Simulation summary

Formula, Space group, System, Functional, Remark, Result, expt.
tetragonal Ge5SnN8, #82, -, PET-OMat-S (machine-learned potential), -, E_f 0.0 eV/atom, -
monoclinic CaGa4O7, #15, -, HSE06@PBE, -, calculated Eg 4.2 eV, -
TaNbO5, Pm, -3% uniaxial strain along [001], DFT (PBE), -, a-axis lattice constant 3.894 Å; length of lattice vector b 3.871 Å; lattice constant c 6.636 Å; D_calc 6.014 g cm⁻³; average distance from each atom to its closest neighbor 1.926 Å; smallest first-neighbour distance of oxygen 1.869 Å, -
cubic strontium stannate, -, at p = 5 GPa, GW (G0W0 from PBE), -, calculated Eg 3.5 eV, SrSnO3 (Pnma) at ambient pressure: band gap = 4.1 eV
rhombohedral TaMoB2, #166, -, DFT (PBE), -, E_f -0.5 eV/atom, -
rhombohedral Zn5S3Te2, #160, uniaxial strain ∥ [11-20]: -1%, Stillinger-Weber (force field), -, average volume per atom 23 Å3/atom, -
tetragonal PdMn, #123, -, DFT (r2SCAN), not the ground state, magnetization M 2.3 Bohr magnetons per atom, -
rhombohedral Ge2C3, #166, -, DFT (LDA), -, mean density of states in a window of roughly ±0.2 eV centred on EF 0.165 states/eV per atom, -
hafnium diselenide (HfSe2), -, 2D sheet, DFT (r2SCAN), -, lowest q = 0 optical phonon frequency ν_opt (minus sign if imaginary) 104.4 1/cm, -
trigonal Cr2Nb2C3Si, #156, (0001) plane strained biaxially by +1%, DFT (PBEsol), doubtful, magnetization M 0.2 Bohr magnetons per atom, -
Zn2SeS, P-4m2, -, DFT (PBEsol), -, calculated Eg 1.6 eV, -
cubic NaAu3S2, #227, -, DFT (PBE), doubtful: it includes the strain energy of another functional's geometry, E_f -0.2 eV/atom, -
hexagonal Pd4GeSi, #187, -, DFT (r2SCAN), doubtful: it includes the strain energy of another functional's geometry, E_f -0.4 eV/atom, -
alpha-quartz silicon dioxide, #154, "biaxially strained by -3% in the (0001) plane, cell otherwise fixed", HSE06@PBE, -, calculated Eg 7.7 eV, unstrained SiO2 (P3121): band gap = 8.6 eV (XPS valence edge plus core-level electron energy loss onset)
zinc blende magnesia, -, in the unit cell of ZnO, hybrid DFT (HSE06), -, calculated Eg 5.3 eV, unstrained MgO (Fm-3m): band gap = 7.8 eV (direct)
rhombohedral magnesium silicon nitride (MgSiN2), #160, -, PBE+D3(BJ), -, lowest q = 0 optical phonon frequency ν_opt (minus sign if imaginary) 200.5 1/cm; average electronic part of the relative permittivity 4.748, -
monoclinic Fe2CoPd2Ni3, #12, "biaxially strained by +1.6% in the (010) plane, cell otherwise fixed", DFT (PBEsol), -, average distance from each atom to its closest neighbor 2.570 Å; smallest first-neighbour distance of palladium 2.570 Å; longest Pd bond length in the first coordination shell 2.594 Å, -
monoclinic LuScSi2O7, #5, -, B3LYP, -, calculated Eg (direct) 7.073 eV, -
Si2GeSn, P3m1, -, DFT (PBEsol), -, lowest q = 0 optical phonon frequency ν_opt (minus sign if imaginary) 57.44 1/cm, -
In5GaSb6, C2/m, at 2 GPa, rSCAN, doubtful, mean density of states in a window of roughly ±0.4 eV centred on EF 0.496 states/eV per atom, -
TiTaSi4, Amm2, -0.75% biaxial strain in the (001) plane, DFT (PBEsol), -, a-axis lattice constant 3.549 Å; length of lattice vector b 3.502 Å; lattice constant c 13.65 Å; D_calc 6.677 g cm⁻³; average distance from each atom to its closest neighbor 2.489 Å; smallest first-neighbour distance of silicon 2.402 Å, -
tetragonal zirconium oxide (ZrO2), #137, (001) plane strained biaxially by -1.2%, GW (G0W0 from PBE), -, calculated Eg (direct) 5.789 eV, "ZrO2 (tetragonal, P42/nmc): smallest direct gap = 5.87 eV (film, nanostructure, 5 nm layers in Al2O3 nanolaminate, Al2O3 absorption subtracted, optical transmission and reflection)"
orthorhombic lithium orthoantimonate (Li3SbO4), #31, in the unit cell of Li3AsO4, HSEsol, -, calculated Eg 4.5 eV, -
monoclinic Pb2ZrGeN4, #8, (100) plane strained biaxially by -1%, HSE06@PBE, -, calculated Eg 2.4 eV, -
tetragonal HfTa2NbC4, #139, -, PET-MAD-S 1.6 (machine-learned potential), -, lowest q = 0 optical phonon frequency ν_opt (minus sign if imaginary) 108.5 1/cm, -
tetragonal BaSnO2Te, #123, -, MACE-MPA-0 (machine-learned potential), -, modulus of rigidity (Hill average) 22.81 GPa; Young's modulus (Voigt–Reuss–Hill average) 60.77 GPa; elastic stiffness coefficient c11 123.7 GPa; elastic stiffness coefficient c12 82.16 GPa; elastic stiffness coefficient c13 24.46 GPa; elastic stiffness coefficient c33 76.07 GPa, -
trigonal Ga4TeSeS2, #156, -, DFT (LDA), -, bulk elastic modulus 33 GPa, -
orthorhombic KCu2NbSe4, #40, at p = 2 GPa, PET-OMat-S (machine-learned potential), -, average volume per atom 25 Å3/atom, KCu2NbSe4 (Ama2) at ambient pressure: volume = 25.42 Å³/atom (diffraction)
BeO, F-43m, "+1.6% biaxial strain in the (111) plane, other dimensions held", GW (G0W0 from PBE), -, calculated Eg 9.2 eV, "unstrained BeO (wurtzite, P63mc): band gap = 10.6 eV"
orthorhombic HfZrTi2O8, #21, -, PBEsol+U, -, calculated Eg 2.7 eV, -
monoclinic Al2Hf2O7, #12, -, DFT (r2SCAN), -, E_f -3.4 eV/atom, -
tetragonal PbSi4C5, #82, -, PET-MAD-S 1.6 (machine-learned potential), -, average volume per atom 12 Å3/atom, -